Calculated properties

We ran GGA-PBE on monoclinic NaGeSbO5 [C2/c] and found that its atomic volume is 12.9 Å3/atom. Measurements on it find a volume of 12.40 Å³/atom (diffraction). We ran r2SCAN meta-GGA on tetragonal MgPt [P4/mmm] (no spin) and found that its atomic volume is 15.4 Å3/atom. We ran r2SCAN meta-GGA on CaMg4O5 [R-3m] and found that its atomic volume is 10.1 Å3/atom. When FeNBr2 [C2] is calculated with r2SCAN+U+rVV10, the atomic volume is 24.4 Å3/atom. When trigonal Ta2Nb5C3Te8 [P-3m1] is calculated with GGA-PBE, the atomic volume is 22.5 Å3/atom. When monoclinic K2Ga3Te4 [C2/m] is calculated with r2SCAN meta-GGA, the atomic volume is 34.5 Å3/atom. When orthorhombic Cs5V2Cl9 [F222] is calculated with r2SCAN+rVV10, the atomic volume is 32.0 Å3/atom. When tetragonal Cs2MgMnF6 [P4/mmm] is calculated with HSE06 hybrid DFT, the atomic volume is 15.7 Å3/atom.